DFT results

When Co14Ni (P42/mnm) is calculated with r²SCAN, the density is 9.00 g/cm³, the energy above competing phases is 61 meV/atom, the cohesive energy is 4.67 eV/atom and the states at Fermi level is 1.05 per eV per atom.
In experiments on In2W3O12 (Pbcn), the volume is 18.38 Å³/atom (diffraction). We ran r²SCAN on indium tungstate (Ia-3d) and found that its volume is 17 Å³ per atom.
We ran r²SCAN on the Cu2 Ni3 Sc1 (221) surface (Cmmm) (NM calculation) and found that its surface energy is 1.9 J/m².
We ran r²SCAN on the Po3 Se1 Zn4 (103) surface (I-42m) and found that its surface energy is 0.4 J/m².
When RbGaTe2 (C2/c) is calculated with r2SCAN+rVV10, the density is 4.62 g/cm³, the energy above competing phases is -59 meV/atom and the cohesive energy is 3.07 eV/atom.
We ran r²SCAN on Hf14 Li7 N18 (P-31m) and found that its bulk modulus is 199 GPa.
When the Mg5 Pd2 Pt4 Tl1 (001) surface (P4/mmm) is calculated with r²SCAN (remark: on (001), S next to Tl, H to Pd), the energy of H2S's fragments side by side in r2SCAN is -0.51 eV.
When Cu2 Se3 Si1 (P1) is calculated with HSE, the theoretical band gap is 1.3 eV.
We ran r²SCAN on ScAl7O12 (Pc) and found that its net magnetic moment is 0.0 μB per atom.
When Ag11V12O36 (C2) is calculated with r²SCAN, the density is 4.59 g/cm³ and the states at Fermi level is 0.25 per eV per atom.
When Ir1 La1 O3 (Pnma) is calculated with r²SCAN, the theoretical least direct gap is 1.10 eV.
When K2Ra2BaO4 (Cm) is calculated with r²SCAN, the density is 5.51 g/cm³, the energy above competing phases is 24 meV/atom and the cohesive energy is 4.10 eV/atom.